Calculated properties

PbSb (P-6m2, No. 187)
functional: PET-OMAD-S (machine-learned potential)
volume: 28 Å³/atom

Cu2Se (Pn-3m)
functional: WC
volume: 24 Å³/atom
experimental value: Cu2Se (F-43m): volume 16.60 Å³/atom (diffraction)

Ge₂SeTe (R-3m, No. 166)
functional: PET-OMAD-S (machine-learned potential)
volume: 24 Å³/atom

W₃MoO₁₂ (P4mm, No. 99), +1% equibiaxial strain in (001)
functional: PET-OMat-S (machine-learned potential)
volume: 15 Å³/atom